{"formula": "chalcopyrite CuInSe2", "sg": "I-42d", "case": "+1.6% uniaxial strain along [110]", "xc": "PBE+D4", "theoretical energy gap [eV]": 0.00, "experimental value": "unstrained CuInSe2 (chalcopyrite, I-42d): band gap 1.02 eV (300 K)"}
{"formula": "NaCl-type LiH", "case": "+3% axial strain in the [110] direction", "xc": "DFT (LDA)", "lowest zone-center optical phonon frequency (negative if imaginary) [cm-1]": 599.7}
{"formula": "HfSiGe2", "sg": "P3m1", "xc": "DFT (PBE)", "volumetric mass density [g/cc]": 5.786, "mean distance to the closest neighbouring atom [angstrom]": 2.501, "a [angstrom]": 4.048, "cell length c [angstrom]": 21.35, "mean bond length between the Hf site and its 4 nearest neighbours [angstrom]": 2.640}
{"formula": "Zn4PbSe5", "sg": "I4/mmm", "case": "under an applied pressure of 4.5 GPa", "xc": "DFT (PBE)", "a [angstrom]": 3.910, "cell length c [angstrom]": 26.71, "volumetric mass density [g/cc]": 7.023, "mean distance to the closest neighbouring atom [angstrom]": 2.590, "minimum first-shell distance around Pb [angstrom]": 2.765, "longest Pb bond length in the first coordination shell [angstrom]": 2.884}
{"formula": "rhombohedral GeSe", "xc": "AM05", "remark": "without LO-TO splitting", "maximum zone-center phonon frequency (no LO-TO splitting) [cm-1]": 135, "experimental value": "GeSe (gamma, hexagonal layered, P63mc): highest zone-centre phonon 269 cm⁻¹ (Raman spectroscopy)"}
{"formula": "BaSeO4", "sg": "F-43m", "case": "under an applied pressure of 7.5 GPa", "xc": "DFT (PBEsol)", "theoretical lowest direct bandgap [eV]": 3.498}
{"formula": "Ga2Y", "sg": "P6/mmm", "case": "+1.5% axial strain in the [0001] direction", "xc": "DFT (PBEsol)", "remark": "doubtful: two programs disagree under PBEsol", "σ_uniaxial (tensile > 0) [GPa]": 1.506}
{"formula": "Cu2O", "sg": "Pn-3m", "xc": "r2SCAN+rVV10", "Voigt-Reuss-Hill Poisson ratio ν_VRH": 0.486, "longitudinal sound speed in the polycrystalline material [km s⁻¹]": 4.649, "transverse elastic wave velocity in the polycrystal [km s⁻¹]": 0.765, "Debye temperature from elastic constants [K]": 111.5, "experimental value": "Poisson's ratio 0.453 (Cu2O type, 293 K, Hill average from single-crystal elastic constants, ultrasonic pulse), longitudinal speed of sound 4.5 km/s (single crystal), Debye temperature 188 K (cuprite, 298 K)"}